| Formula | Symmetry | Case | Theory | Result | experimental value |
|---|---|---|---|---|---|
| Hg | No. 229 | - | r²SCAN | average volume per atom 27.0 A^3/atom | Hg (P21/c): volume 45.13 Å³/atom (diffraction) |
| Cu4Na8O16SnTi3 | No. 2 | - | r²SCAN+U | elastic shear modulus 66 GPa; elastic modulus 166 GPa | - |
| F3PbRb | No. 38 | - | r²SCAN+rVV10 | crystal density 5.68 g/cm^3; crystal binding energy relative to isolated atoms 4.00 eV per atom | - |
| TiMo6S8 | P1 | - | r²SCAN | theoretical Kane energy E_P of the lowest direct interband transition 0.04 eV | - |
| AgBi2NaPdTi | No. 24 | - | r²SCAN | ΔE_f -0.23 eV per atom | - |
| Ni2Be3Si | P-3m1 | - | r²SCAN | bulk modulus K 185 GPa | - |
| O2Pd | No. 58 | - | PBEsol, with HSE06's band energies | relative contribution of acoustic modes to the resistivity of holes, to the nearest 5% 15 %; hole momentum relaxation time 220 fs; hole mobility μ_h along the most favorable axis, calculated with full matrix elements 370 cm²/(V s); p-type Seebeck coefficient magnitude predicted by that model for 10¹⁸ carriers/cm³ 530 μV K⁻¹; m*_DOS,h (HSE06 bands) 2.47 mₑ; weighted mobility of holes 910 cm²/(V s) | - |
| Cu2Cd Laves phase | P63/mmc | - | r²SCAN | bulk modulus K 118 GPa | - |
| AcZnIn | P63mc | - | r²SCAN+rVV10 | ΔE_f -0.53 eV per atom | - |
| Br4CsMo | No. 160 | - | HSE06 | theoretical band gap E_g 2.84 eV | - |
| 4H-Si | - | - | HSE06 | theoretical direct band gap 1.94 eV | Si (diamond structure, Fd-3m): smallest direct gap 3.35 eV (at Gamma point) |
| NbBe2C2 | P-3m1 | - | PBEsol | bulk modulus K 255 GPa | - |
| BaC7 | No. 65 | - | r²SCAN | bulk modulus K 140 GPa | - |
| O8Sb3Ta | No. 2 | - | r²SCAN+rVV10 | average volume per atom 13.0 A^3/atom | - |
| orthorhombic-I ZrO2 | Pbca | - | r²SCAN | average volume per atom 11.8 A^3/atom | ZrO2 (P21/c): volume 11.74 Å³/atom (diffraction) |
| GeS | No. 166 | temperature: 300, bands: hse06, carriers: holes, doping: 19 | AMSET without the carriers' screening of phonons (r²SCAN's bands fitted to HSE06's, with spin-orbit coupling) | AMSET hole drift mobility at room temperature 74 cm²/(V s); hole drift mobility along the second-best axis at room temperature from AMSET 74 cm²/(V s); Fröhlich scattering fraction for holes in the impurity-free crystal at room temperature 67 %; inverse hole lifetime due to polar phonons in the impurity-free crystal at room temperature 26.7 per ps; μ_h (p = 10¹⁹ cm⁻³, 300 K, AMSET) 47 cm²/(V s); p-type conductivity at p = 10¹⁹ cm⁻³ and 300 K (AMSET) 75 S/cm | GeS (orthorhombic, Pnma): hole mobility 90 cm²/(V s) |